First-principles data

Task: estimate the r2SCAN result for Ir3PdP (I4/mmm, no. 139).
Answer: ΔE_f -0.19 eV per atom

Q: What does r2SCAN give for MnCoB8 (P2/m, no. 10)?
A: The computed band gap is 0.00 eV.

Q: What does r2SCAN give for LiMn6Sn6 (P6/mmm, no. 191)?
A: The largest local moment is 3.65 μ_B, the volume magnetization μ_0M is 0.00 T, the Fermi-level spin polarization magnitude is 0.0 % and the ferromagnetic stabilization energy relative to the lowest competing magnetic order is -11 meV per magnetic atom.

Q: What does r2SCAN give for La2Ac3Sb3As (P63/mcm, no. 193)?
A: The ΔE_f is -1.35 eV per atom.

Task: estimate the r2SCAN result for alpha-hexacelsian (BaAl2Si2O8).
Answer: volume 14.6 Å³/atom
Measurements on BaAl2Si2O8 (P21/c) find a volume of 14.35 Å³/atom (diffraction).

Q: What does r2SCAN give for LiHg (Fd-3m, no. 227)?
A: The ΔE_f is -0.33 eV per atom.
Experimentally, LiHg (Pm-3m) has a formation enthalpy of -88 kJ/mol.

Task: estimate the r²SCAN+D4 result for (AsCl4)(BrCl2) (P-421m, no. 113).
Answer: ΔE_f -0.51 eV per atom

Task: estimate the r2SCAN result for Li8AlSn (R-3m).
Answer: volume 17.7 Å³/atom

Task: estimate the HSE06 result for Rb2SnTeO6 (P-31c, no. 163).
Answer: computed minimum direct band gap 4.34 eV

Q: What does PBE give for AgInP2Se6 (P-31c)?
A: The ΔE_f is -0.24 eV per atom.

Task: estimate the PBE result for Sc5Al9Si4 (C2/m, no. 12).
Answer: ΔE_f -0.49 eV per atom

Task: estimate the r2SCAN result for MgPdO3 (R-3, no. 148).
Answer: density 5.64 g cm⁻³, energy relative to the most stable decomposition products 17 meV atom⁻¹ and cohesive energy per atom 4.37 eV per atom

Task: estimate the r2SCAN result for Li3CoMnO5 (C2/m).
Answer: volume 8.1 Å³/atom

Q: What does diffusion Monte Carlo on cohesion (with LDA's fixed nodes) give for Ca(H2PO4)2·H2O (P-1, no. 2)?
A: The DMC cohesive energy is 4.56 eV per atom.

Task: estimate the r²SCAN+rVV10 result for Sr[B(OH)4]2 (P4/nnc, no. 126).
Answer: ΔE_f -1.70 eV per atom

Task: estimate the r2SCAN result for NbVAs (P4/nmm).
Answer: volume 15.2 Å³/atom

Task: estimate the r2SCAN result for Y2Rh3Ga (R-3m, no. 166).
Answer: net spin moment 0.00 Bohr magnetons per atom

Q: What does r²SCAN+rVV10 give for KMn4AsTe3 (I4mm, no. 107)?
A: The volume is 26.8 Å³/atom.

Task: estimate the HSE06 result for CaMgTe2 (Pna21, no. 33).
Answer: computed minimum direct band gap 2.75 eV

Q: What does PBE give for CrPt2Zn2 (I4mm)?
A: The density is 13.08 g cm⁻³, the cohesive energy per atom is 3.84 eV per atom and the electronic DOS g(E_F) is 0.36 per eV per atom.

Q: What does r2SCAN give for Ba2Ca2As2O (I4/mmm, no. 139)?
A: The density is 4.58 g cm⁻³, the energy relative to the most stable decomposition products is -63 meV atom⁻¹ and the cohesive energy per atom is 4.37 eV per atom.

Q: What does PBE give for LiCoPdF6 (R3, no. 146)?
A: The computed band gap is 0.09 eV.

Task: estimate the r2SCAN result for ZrOs2Zn (Fm-3m, no. 225).
Answer: bulk modulus B 216 GPa

Task: estimate the r²SCAN+rVV10 result for CuSiO3 (Pmma).
Answer: density 4.14 g cm⁻³, energy relative to the most stable decomposition products 52 meV atom⁻¹ and cohesive energy per atom 5.60 eV per atom